When SnO2 (space group P3221) is calculated with MACE-MPA-0 (machine-learned potential), the volume per atom is 19.4 Å³/atom. As measured, SnO2 (P42/mnm) has a volume of 11.92 Å³/atom (diffraction).
We ran LDA on Ga2 Se1 Te1 (space group Cm, #8) and found that its harmonic average of the effective mass of holes over crystal directions is 0.367 mₑ.